{"compound": "Al3BN4", "space_group": "Cm", "method": "PET-OMAD-S (machine-learned potential)", "volume [Å³/atom]": 9.3}
{"compound": "cubic perovskite cesium calcium fluoride", "method": "DFT (PBEsol)", "volume [Å³/atom]": 18.1}
{"compound": "Rh2Si2Y", "space_group": "I4/mmm", "method": "DFT (PBEsol)", "volume [Å³/atom]": 16.0}
{"compound": "half-Heusler yttrium platinum antimonide", "expt.": "volume 23.05 Å³/atom (diffraction)", "method": "PET-OMAD-S (machine-learned potential)", "volume [Å³/atom]": 23.2}
{"compound": "B2 OsSi", "expt.": "OsSi (P213): volume 13.22 Å³/atom (diffraction)", "method": "AM05", "volume [Å³/atom]": 12.6}
{"compound": "hexagonal graphite (carbon)", "system": "[11-20] axis strained uniaxially by -3%", "expt.": "unstrained C (P63/mmc): volume 8.82 Å³/atom (diffraction)", "method": "rev-vdW-DF2", "volume [Å³/atom]": 8.5}
{"compound": "B11 CuTi", "system": "ε_biax = -2.4% in the (110) plane", "expt.": "unstrained CuTi (P4/nmm): volume 14.22 Å³/atom (diffraction)", "method": "DFT (PBEsol)", "volume [Å³/atom]": 13.4}
{"compound": "α-tin", "system": "pressurized to 0.5 GPa", "expt.": "Sn (Fd-3m) at ambient pressure: volume 34.19 Å³/atom (diffraction)", "method": "DFT (r2SCAN)", "volume [Å³/atom]": 35.0}
{"compound": "3R-calcium disilicide", "system": "pressurized to 4 GPa", "expt.": "CaSi2 (P-3m1) at ambient pressure: volume 22.25 Å³/atom (diffraction)", "method": "DFT (r2SCAN)", "volume [Å³/atom]": 21.2}
{"compound": "wurtzite zinc oxide", "space_group": "P6_3mc", "system": "ε_biax = +2% in the (0001) plane", "expt.": "unstrained ZnO (P63mc): volume 11.90 Å³/atom (293 K, diffraction)", "method": "DFT (r2SCAN)", "volume [Å³/atom]": 12.1}
{"compound": "LiAuGe", "space_group": "P63/mmc", "method": "DFT (PBEsol)", "volume [Å³/atom]": 16.3}
{"compound": "Cd2HgS3", "space_group": "Imm2", "method": "DFT-LDA", "volume [Å³/atom]": 24.5}
{"compound": "cesium silver bismuth chloride double perovskite", "space_group": "Fm-3m", "expt.": "volume 31.43 Å³/atom (293 K, diffraction)", "method": "DFT (r2SCAN)", "volume [Å³/atom]": 31.6}
{"compound": "C2HfTa", "space_group": "P4/nmm", "method": "DFT (r2SCAN)", "volume [Å³/atom]": 11.7}
{"compound": "AsH6Li", "space_group": "R-3", "method": "DFT-LDA", "volume [Å³/atom]": 7.6}
{"compound": "HfSiW", "space_group": "I4mm", "method": "revPBE", "volume [Å³/atom]": 17.1}
{"compound": "Pb2SSnTe2", "space_group": "P-3m1", "method": "DFT (r2SCAN)", "volume [Å³/atom]": 31.0}
{"compound": "chalcopyrite lithium gallium telluride", "method": "DFT-LDA", "volume [Å³/atom]": 28.3}
{"compound": "rutile iridium oxide", "expt.": "volume 10.68 Å³/atom (diffraction)", "method": "SevenNet-l3i5 (machine-learned potential)", "volume [Å³/atom]": 11.0}
{"compound": "metacinnabar (mercury sulfide)", "expt.": "volume 25.05 Å³/atom (diffraction)", "method": "DFT-LDA", "volume [Å³/atom]": 24.8}
{"compound": "CSi2Sn", "space_group": "Fmm2", "method": "DFT (r2SCAN)", "volume [Å³/atom]": 18.7}
{"compound": "AgAl", "space_group": "P3m1", "expt.": "AgAl (R-3m): volume 17.18 Å³/atom (diffraction)", "method": "PET-OMAD-S (machine-learned potential)", "volume [Å³/atom]": 16.3}
{"compound": "MgSSeZn", "space_group": "P3m1", "method": "DFT (PBEsol)", "volume [Å³/atom]": 22.5}
{"compound": "AgIr2Ti", "space_group": "P4/mmm", "method": "DFT (PBEsol)", "volume [Å³/atom]": 14.6}
{"compound": "B2 AuLu", "space_group": "Pm-3m", "expt.": "volume 21.35 Å³/atom (diffraction)", "method": "PET-OMAD-S (machine-learned potential)", "volume [Å³/atom]": 21.2}
{"compound": "Al2Ta", "space_group": "P6/mmm", "method": "DFT (PBEsol)", "volume [Å³/atom]": 16.0}
{"compound": "LiPdAl2", "space_group": "Fm-3m", "expt.": "volume 13.81 Å³/atom (diffraction)", "method": "DFT-LDA", "volume [Å³/atom]": 13.5}
{"compound": "NaZnSb (sodium zinc antimonide)", "space_group": "P4/nmm", "system": "pressurized to 2 GPa", "expt.": "NaZnSb (P4/nmm) at ambient pressure: volume 24.61 Å³/atom (diffraction)", "method": "DFT (PBEsol)", "volume [Å³/atom]": 22.6}
{"compound": "GeC (germanium carbide)", "space_group": "R-3m", "system": "[1-100] axis strained uniaxially by +2%", "method": "DFT (PBEsol)", "volume [Å³/atom]": 12.5}
{"compound": "rock-salt rubidium bromide", "expt.": "volume 40.65 Å³/atom (diffraction)", "method": "PET-OMAD-S (machine-learned potential)", "volume [Å³/atom]": 40.1}
{"compound": "Ag (silver)", "space_group": "Fm-3m", "system": "ε_biax = +0.75% in the (001) plane", "expt.": "unstrained Ag (Fm-3m): volume 17.05 Å³/atom (293 K, diffraction)", "method": "CHGNet 0.3.0 (machine-learned potential)", "volume [Å³/atom]": 18.1}
{"compound": "CuMgSn", "space_group": "F-43m", "expt.": "volume 20.09 Å³/atom (diffraction)", "method": "PET-OMAD-S (machine-learned potential)", "volume [Å³/atom]": 19.4}